First-principles data

RhPtZnIn (space group Pmmm)
functional: PET-MAD-S 1.6 (machine-learned potential)
remark: without LO-TO splitting
highest Γ-point phonon frequency: 216 cm^-1

intermetallic VOsPt2 (space group P4/mmm, #123)
functional: WC
remark: doubtful: it includes the strain energy of another functional's geometry
formation energy: -0.28 eV atom⁻¹

Ag2ZnCl4 (space group I-42m)
functional: PET-OMat-S (machine-learned potential)
lowest q = 0 optical phonon frequency ν_opt (minus sign if imaginary): 30.52 cm^-1

MgTiAuPt (space group F-43m)
functional: DFT (r2SCAN)
DOS within ~0.2 eV of E_F: 0.705 states/eV per atom
Fermi velocity averaged over the Fermi surface: 4.521 10⁵ m/s
direction-averaged ω_p: 5.028 eV
mean ρ_0 × λ over crystal directions: 9.746 10⁻¹⁶ Ω m²

intermetallic LaAgCuZn3 (space group P-6m2, #187)
functional: PET-MAD-S 1.6 (machine-learned potential)
bulk modulus K: 85 GPa

intermetallic FeNi3 (space group I4/mmm, #139), in the FePd3 lattice
functional: PBEsol+DMFT
largest lasting magnetic moment of any d shell in the paramagnetic regime: 2.862 μ_B
max. d-shell μ_inst: 2.976 μ_B

rutile tin(IV) oxide, ε_[100] = +1.2%, uniaxial
functional: DFT (r2SCAN)
lattice parameter c: 3.195 Å
mass per unit volume: 6.881 g/cm3
nearest-neighbor distance averaged over all atoms: 2.064 Å
minimum distance from Sn to its nearest neighbors: 2.064 Å
distance from Sn to its farthest first-shell neighbor: 2.066 Å
mean lateral strain ε_lat: -0.447 %
expt.: unstrained SnO2 (rutile, P42/mnm): a = 4.738, c = 3.188 Å (299 K, X-ray diffraction), density = 6.85 g/cm³

β-gallium monoselenide (space group P63/mmc, #194), +1.5% [1-100] uniaxial strain, lateral dimensions fixed
functional: DFT (LDA)
E_strain: 1.422 meV atom⁻¹
σ_uniaxial (tensile > 0): 1.477 GPa

CdSbP (space group P3m1)
functional: rVV10
lowest q = 0 optical phonon frequency ν_opt (minus sign if imaginary): 78.50 cm^-1

SnSi3 (tin silicide) (space group P3m1, #156), ε_[0001] = -2%, uniaxial
functional: DFT (r2SCAN)
lowest q = 0 optical phonon frequency ν_opt (minus sign if imaginary): 67.02 cm^-1
average κ_L at 300 K: 56.33 W/(m·K)
κ_lat ⊥ c at 300 K: 66.67 W/(m·K)
lattice thermal conductivity in the c direction at 300 K: 35.66 W/(m·K)
mean κ_lat of the monoisotopic crystal at T = 300 K: 64.83 W/(m·K)

MgCd2ZnS4 (space group Pmm2)
functional: PET-MAD-S 1.6+D3(BJ) (machine-learned potential)
cell volume per atom: 22.8 Å^3/atom

Be2ZnHgSe4 (beryllium zinc mercury selenide) (space group I-4, #82)
functional: DFT-PBEsol
formation energy: -0.60 eV atom⁻¹

intermetallic TaMo2 (space group Cmme, #67)
functional: DFT-PBEsol
intrinsic resistivity at 300 K: 6.6 uOhm cm

intermetallic RuCuZnSn (space group F-43m, #216)
functional: HSEsol
remark: doubtful: differences from other cells or methods may come from unequal k-meshes, smearings or other settings
lowest q = 0 optical phonon frequency ν_opt (minus sign if imaginary): 123.3 cm^-1

wurtzite cadmium(II) sulfide
functional: PET-OMAD-S+D3(BJ) (machine-learned potential)
average κ_L at 300 K: 11.79 W/(m·K)
κ_lat ⊥ c at 300 K: 11.19 W/(m·K)
lattice thermal conductivity in the c direction at 300 K: 12.97 W/(m·K)
mean κ_lat of the monoisotopic crystal at T = 300 K: 12.35 W/(m·K)
expt.: thermal conductivity = 15.91 W/(m K) (298 K), thermal conductivity = 14 W/(m K) (greenockite, in the basal plane), thermal conductivity = 16 W/(m K) (greenockite, along c)

intermetallic Ti6Nb2VZn3 (space group Cmmm, #65)
functional: SevenNet-l3i5 (machine-learned potential)
formation energy: -0.12 eV atom⁻¹

corundum V2O3 (space group R-3c), -1% biaxial strain in the (10-10) plane
functional: MGGAC
magnetization M: 0.80 μB/atom

Mo2H (molybdenum hydride) (space group C2/m, #12)
functional: PET-OMAD-S (machine-learned potential)
formation energy: 0.04 eV atom⁻¹

CN6O (space group Pnma, #62), at 4 GPa
functional: r2SCAN+D3(BJ)
cell volume per atom: 10.9 Å^3/atom
expt.: CN6O (Pnma) at ambient pressure: volume = 13.58 Å³/atom (150 K, diffraction)

MgHfO3 (magnesium hafnate) (space group Cmcm, #63)
functional: DD-r2SCANH
calculated band gap: 6.22 eV

NaAlSe2 (sodium aluminum selenide) (space group C2, #5), +2.4% [010] uniaxial strain, lateral dimensions fixed
functional: DFT (r2SCAN)
lowest q = 0 optical phonon frequency ν_opt (minus sign if imaginary): 49.71 cm^-1
average high-frequency dielectric constant: 2.791
static refractive index n(0) averaged over directions: 1.671

tetragonal SiS2 (space group I-42d)
functional: SCAN+rVV10
formation energy: -0.81 eV atom⁻¹
expt.: SiS2 (Ibam): formation enthalpy = -250.6 kJ/mol (298 K)

Mg2PN3 (space group Cmc21)
functional: GW (G₀W₀@r2SCAN)
calculated band gap: 5.68 eV
expt.: band gap = 5.0 eV (powder, diffuse reflectance)

HfZr3P2 (hafnium zirconium phosphide) (space group I4mm, #107)
functional: PET-OMAD-S (machine-learned potential)
lowest q = 0 optical phonon frequency ν_opt (minus sign if imaginary): 101.3 cm^-1